Computed values

hexagonal trilithium antimonide by DD-RSH-CAM → calculated Eg^dir 2.596 eV [observed: Li3Sb (Fm-3m): smallest direct gap 3.1 eV (film, optical)]
Ta₂V₄N₃ (C2/m, #12) by HSE06 hybrid DFT → ΔEf -1.01 eV atom⁻¹
BiSbAs2 (R3m), -0.5% uniaxial strain along [1-100] by HSE06+D3(BJ) → atomic volume 25.9 Å^3/atom
Ta₂NbPt (P4/mmm, #123) by DFT (PBEsol) → elastic tensor component C13 210.6 GPa, elastic tensor component C33 276.1 GPa, elastic tensor component C44 81.10 GPa, Poisson's ratio (Voigt–Reuss–Hill average) 0.363, polycrystalline longitudinal elastic wave velocity vl 4.525 km/s, vt (polycrystal) 2.097 km/s
Cs₂OsZnC₆N₆ (Fm3̄m, #225) by DFT (PBEsol) → lowest optical-branch frequency at the BZ center (negative for an imaginary mode) -54.97 cm^-1
C₂FNO (P1̄, #2) by HSE06+BSE → binding energy of the first direct exciton 5.178 eV, lowest optically allowed excitonic transition energy 3.215 eV
ZnHg₃Se₄ (Amm2, #38) by DFT (PBEsol) → lowest optical-branch frequency at the BZ center (negative for an imaginary mode) 14.04 cm^-1
LaYTl₂S₄ (P2/m, #10) by r2SCAN meta-GGA (remark: without LO-TO splitting) → highest phonon wavenumber at q = 0 (without LO–TO splitting) 265 cm^-1
CaMgSe₂ (P4/mmm, #123) by vdW-DF-C09 (remark: without LO-TO splitting) → highest phonon wavenumber at q = 0 (without LO–TO splitting) 239 cm^-1
SrCaAg₂Au₂Si₄ (C222, #21) by HSE06 hybrid DFT → calculated band gap 0.00 eV
TaNbRuCu (P2/m, #10) by r2SCAN meta-GGA → calculated band gap 0.00 eV
WRuIr₂ (Amm2, #38) by DFT (PBEsol) → θD^el 463.9 K